Simulation summary

monoclinic FeVO4 (Cc) | HSE06 hybrid DFT | computed electronic band gap 3.16 eV; vs experimental value: FeVO4 (phase I, P-1): band gap = 2.1 eV
triclinic RbCa(OH)3 (P1) | r2SCAN+rVV10 | atomic volume 12.6 Å³ per atom
cubic YOF (F-43m) | HSE06 hybrid DFT | computed electronic band gap 7.53 eV; vs experimental value: YOF (R-3m): band gap = 7.2 eV (powder)
tetragonal Pb2FeVO6 (I4mm) | r2SCAN+U | formation energy -1.79 eV atom⁻¹
TiP2 (P-62m) | r2SCAN meta-GGA | atomic volume 15.1 Å³ per atom
orthorhombic Ni(OH)2 (Pmn21) | HSE06 hybrid DFT | computed min. direct gap 4.78 eV | calculated density 4.11 g cm⁻³; vs experimental value: Ni(OH)2 (P-3m1): band gap = 3.5 eV (powder, UV-Vis diffuse reflectance edge); Ni(OH)2 (β, P-3m1): density = 3.946 g/cm³
tetragonal Tl2Cu2PdO4 (I4/mmm) | r2SCAN+rVV10 | formation energy -0.60 eV atom⁻¹
hexagonal Zr5Sn3Si (P63/mcm) | r2SCAN meta-GGA | calculated density 7.28 g cm⁻³ | ΔE vs. competing phases -49 meV atom⁻¹ | atomization energy per atom 5.54 eV atom⁻¹ | DOS at E_F 0.52 per eV per atom
cubic Gd3AuN (Pm-3m) | r2SCAN meta-GGA | calculated density 10.23 g cm⁻³ | ΔE vs. competing phases 66 meV atom⁻¹ | atomization energy per atom 5.07 eV atom⁻¹ | DOS at E_F 0.51 per eV per atom
tetragonal Mg2In4GaSn (P4/mmm) | DFT (PBE) | calculated density 5.89 g cm⁻³ | ΔE vs. competing phases 40 meV atom⁻¹ | atomization energy per atom 2.29 eV atom⁻¹ | DOS at E_F 0.43 per eV per atom
orthorhombic CuGaS2 (Pmc21) | r2SCAN meta-GGA | formation energy -0.70 eV atom⁻¹
monoclinic Ba4Ti2O7 (C2/m) | r2SCAN meta-GGA | formation energy -3.05 eV atom⁻¹
hexagonal WTe (P63/m) | r2SCAN+rVV10 | formation energy -0.03 eV atom⁻¹
monoclinic Ba2Ir2CdIn3 (Cm) | r2SCAN meta-GGA | computed electronic band gap 0.00 eV
monoclinic ordered Cs0.5K0.5I0.5Br0.5 (C2/m) | DFT (PBE) | atomic volume 59.0 Å³ per atom
tetragonal MnV2O4 (I41/a), start: HSE06 | G0W0 from HSE06 | G0W0 quasiparticle band gap with an HSE06 starting point 3.07 eV | smallest same-spin direct gap from G0W0 on top of HSE06 3.11 eV | CBM spin splitting ΔE_CBM (G₀W₀/HSE06) 0.17 eV | exchange splitting of the valence band maximum from G0W0 on top of HSE06 0.95 eV
hexagonal CsNbBr3 (P-6m2) | r2SCAN+rVV10 | calculated density 4.94 g cm⁻³
tetragonal ScNiRhSi3 (I4/mmm) | r2SCAN meta-GGA | calculated density 5.42 g cm⁻³ | ΔE vs. competing phases 11 meV atom⁻¹ | atomization energy per atom 5.48 eV atom⁻¹ | DOS at E_F 0.34 per eV per atom
TlSe-type TlInTe2 | r2SCAN+rVV10 | reaction energy for loss of solid Te 0.93 eV per Te atom | weight loss as tellurium in the first decomposition step 33.0 %
monoclinic Na2Ca3V2F12 (Cm) | r2SCAN+U | formation energy -3.56 eV atom⁻¹
tetragonal Mg2RhH5 (I4mm) | r2SCAN meta-GGA | calculated density 3.63 g cm⁻³ | ΔE vs. competing phases 13 meV atom⁻¹ | atomization energy per atom 2.94 eV atom⁻¹
cubic Rb2SiF6 (Fm-3m) | an optimally tuned hybrid (PBE-based, with a spin-orbit correction) | computed E_g^dir − E_g (optimally tuned hybrid) 0.00 eV
tetragonal MnPt2Be (P4/mmm) | r2SCAN meta-GGA | calculated density 14.51 g cm⁻³ | ΔE vs. competing phases -2 meV atom⁻¹ | atomization energy per atom 5.38 eV atom⁻¹ | DOS at E_F 0.16 per eV per atom
orthorhombic LaPt2Si (Cmcm) | r2SCAN meta-GGA | lowest Drude plasma frequency in any crystal direction 4.18 eV | free-carrier plasma frequency along the direction where it is highest 4.57 eV | square root of the Fermi-surface average of v_F² 5.01 10⁵ m/s | ρλ product 13.8 10⁻¹⁶ Ω m² | ρλ along the best axis 12.6 10⁻¹⁶ Ω m² | resistivity × electron MFP, worst axis 14.9 10⁻¹⁶ Ω m²
orthorhombic TlZnPS4 (I222) | HSE06 hybrid DFT | computed min. direct gap 3.65 eV
hexagonal LuNiPb (P-62m) | r2SCAN meta-GGA | shear modulus of elasticity 52 GPa | elastic modulus 132 GPa
orthorhombic Be2MnO3 (Cmc21) | r2SCANh | energy gap at the r²SCANh level 4.11 eV | difference between the direct and fundamental band gaps (r2SCANh) 0.82 eV
orthorhombic KCuSe (Pnma) | DFT (PBE) | calculated density 2.98 g cm⁻³ | ΔE vs. competing phases -13 meV atom⁻¹ | atomization energy per atom 3.04 eV atom⁻¹
AuScO2 (R-3m) | a learned potential, quasi-harmonic to first order, on a structure that the potential relaxed and DFT didn't | axial thermal expansivity (1/c)(dc/dT) at 300 K from an ML potential 0.1 ppm/K
sulfohalite (Na6(SO4)2ClF) | HSE06 hybrid DFT | atomic volume 14.3 Å³ per atom; vs experimental value: volume = 14.19 Å³/atom (diffraction)
ZnMnFeF6 (C2/m) | DFT (PBE) | formation energy -2.17 eV atom⁻¹
monoclinic KLaPdO3 (C2/m) | r2SCAN meta-GGA | calculated density 5.73 g cm⁻³ | ΔE vs. competing phases -14 meV atom⁻¹